DFT results

Within BLYP, YCd4O(BO3)3 (space group No. 8) is found to have a unit-cell parameter a of 8.113 Å, a lattice parameter b of 16.182 Å, a cell parameter along the c axis of 3.558 Å and a β of 100.62 degrees.

Within HSE, cubic mercury(II) fluoride is found to have a calculated smallest direct gap of 2.90 eV.

L12 ErPt3 was studied in r2SCAN+D4, where its average volume per atom equals 16.7 Å³ per atom. As measured, it has a volume of 16.63 Å³/atom (diffraction).

Within rVV10, rock-salt TiC (space group Fm-3m) is found to have a ΔH_f of -0.79 eV per atom. Experiment gives it a formation enthalpy of -184.1 kJ/mol (298.15 K, oxygen bomb calorimetry).

Within revPBE, potassium hydroxide (KOH) (space group No. 14) is found to have a ΔH_f of -1.23 eV per atom. Experiment gives KOH (P21/m) a formation enthalpy of -424.7 kJ/mol (298 K).

Within BEEF-vdW, alpha-NiS (space group P63/mmc) is found to have an elastic tensor component C33 of 166 GPa, an elastic tensor component C44 of 17.1 GPa and an elastic tensor component C66 of 36.0 GPa.

Within r2SCANh, rhombohedral perovskite caesium germanium bromide is found to have a ΔH_f of -1.26 eV per atom.

Within PBE0, RuIn3 (space group No. 136) is found to have a Debye characteristic temperature of 312 K. As measured, it has a Debye temperature of 258 K (single crystal, calorimetric, specific heat).

zinc-blende InSb (space group F-43m) was studied in HSE, where its calculated energy gap equals 0.29 eV. In experiments on it, the band gap is 0.17 eV (sphalerite, 300 K, direct).

Nb (space group Im-3m) was studied in MS2, where its polycrystalline shear modulus G equals 25.1 GPa, its isotropic Young's modulus equals 71.8 GPa, its isotropic Poisson's ratio equals 0.433, its elastic tensor component C11 equals 256 GPa, its elastic tensor component C12 equals 141 GPa and its elastic tensor component C13 equals 141 GPa. When it is measured, the shear modulus is 37.5 GPa (bcc, polycrystal, 298 K), the Young's modulus is 110 GPa (bcc, 294 K), the Poisson's ratio is 0.39 (bcc), the C11 is 247.4 GPa (bcc, single crystal, ultrasonic) and the C12 is 133.19 GPa (bcc, single crystal).

Tl4PbTe3 (space group No. 140) was studied in optB88-vdW, where its average volume per atom equals 33.5 Å³ per atom. Experiment gives Tl4PbTe3 (I4/mcm) a volume of 31.96 Å³/atom (diffraction).

Within BLYP, Sn4As3 (space group No. 166) (remark: without LO-TO splitting) is found to have a highest phonon wavenumber at q = 0 (without LO–TO splitting) of 158 cm-1. When Sn4As3 (R3m) is measured, the highest zone-centre phonon is 178 cm⁻¹ (single crystal, polarized Raman).

cubic cobalt monoxide (space group No. 225) was studied in r2SCAN+U (remark: the mean of the levels into which its lower symmetry splits it), where its transverse optical phonon frequency at the Γ point equals 350 cm-1. Experiment gives it a zone-centre TO phonon of 349 cm⁻¹ (infrared).

Within optB88-vdW, Heusler Ni2TiGa (space group No. 225) is found to have a m_spin(Ni) of 0.00 μB and a m_spin(Ti) of 0.00 μB.

nickel orthotellurate (Ni3TeO6) (space group No. 146) was studied in BEEF-vdW, where its net magnetic moment μ equals 0.20 Bohr magnetons per atom.

CsDyZnTe3 (space group No. 63) was studied in r2SCAN+D4, where its unit-cell parameter a equals 4.391 Å, its lattice parameter b equals 16.925 Å and its cell parameter along the c axis equals 11.641 Å. When it is measured, a = 4.384, b = 16.709, c = 11.619 Å (153 K, diffraction, on the paper's own axes).